DFT results

At the r²SCAN level, Fe3Si (Pm-3m) shows a volume of 11.6 Å³/atom. Measurements on Fe3Si (Fm-3m) find a volume of 11.24 Å³/atom (diffraction).
At the r²SCAN level, Hf3CN2 (Immm, No. 71) shows a volume of 11.9 Å³/atom.
According to HSE06+D3, Sn4GeTe4Se (R3m, No. 160) has a volume of 28.9 Å³/atom.
At the r²SCAN level, DyFe5B2 (Immm) shows a volume of 11.7 Å³/atom.
According to r²SCAN, Zr3Ti3N (zirconium titanium nitride) (Fd-3m, No. 227) has a volume of 17.6 Å³/atom.
At the r2SCAN+rVV10 level, In3Te2Se2 (R-3m) shows a volume of 28.2 Å³/atom.
According to r²SCAN, PbFCl-type NdSeF has a volume of 19.5 Å³/atom.
According to r2SCAN+rVV10, orthorhombic In2Ba2O5 has a volume of 16.8 Å³/atom. Measurements on it find a volume of 16.97 Å³/atom (diffraction).
According to r²SCAN, FeCo5Ga2 intermetallic (P4/mmm, No. 123) has a volume of 11.5 Å³/atom.
At the rev-vdW-DF2 level, KCuSe2 (potassium copper selenide) (Pmmm, No. 47) shows a volume of 26.9 Å³/atom.
According to vdW-DF-cx, Sb3Te2S (P-3m1) has a volume of 29.3 Å³/atom.
According to r²SCAN, Hf2ZrSi2 (Cmmm) has a volume of 18.2 Å³/atom.